Simulation summary

1. BiO8Se2V (space group P21/c): revPBE+D3 formation energy -1.26 eV per atom
2. wolframite-type zinc tungstate: r2SCAN+rVV10 frequency of the highest optical mode at Γ with LO–TO splitting 906 cm-1
3. Zn2Mo3O8 (space group P63mc), on the r2SCAN+U structure: r2SCANh calculated band gap Eg 2.68 eV [measured: band gap = 1.9 eV]
4. magnesite (magnesium carbonate) (space group R-3c): PBE0 mean atomic volume 9.3 Å^3/atom [measured: volume = 9.29 Å³/atom (diffraction)]
5. Pb7O4(BO3)Br3 (space group C2/c): r2SCAN+rVV10, corrected for spin-orbit coupling calculated smallest direct band-gap energy Eg,dir 2.03 eV
6. body-centered orthorhombic beryllium hydride: HSE06+D3 shear modulus of a randomly oriented polycrystal 30.2 GPa, isotropic Young's modulus 68.1 GPa, isotropic Poisson ratio ν 0.128, elastic constant C11 62.2 GPa, elastic constant C12 2.8 GPa, elastic constant C13 2.8 GPa
7. cubic yttrium(III) oxide: vdW-DF-cx elastic constant C33 218 GPa, elastic constant C44 78.3 GPa, elastic constant C66 78.3 GPa [measured: C44 = 74.6 GPa (single crystal, 295 K, Brillouin spectroscopy)]
8. tetragonal thallium monoselenide, structure relaxed with r2SCAN+rVV10: G₀W₀@r2SCAN calculated smallest direct band-gap energy Eg,dir 1.33 eV [measured: smallest direct gap = 0.99 eV (in the basal plane, polarised optical measurement)]
9. marcasite-type FeSe2 (space group Pnnm): vdW-DF2 formation energy -0.24 eV per atom [measured: formation enthalpy = -108.7 kJ/mol (298 K)]
10. cubic cuprous nitride: r2SCAN+rVV10 mean atomic volume 13.4 Å^3/atom [measured: volume = 13.87 Å³/atom (diffraction)]
11. monoclinic CaO6Sr2W, based on the r2SCAN crystal structure: DD-r2SCANH with spin-orbit coupling calculated band gap Eg 5.64 eV [measured: optical gap = 3.6 eV (at room temperature, from the onset of optical absorption)]
12. rock-salt yttrium monosulfide: PBE0 elastic constant C33 240 GPa, elastic constant C44 20.6 GPa, elastic constant C66 20.6 GPa [measured: C44 = 30 GPa]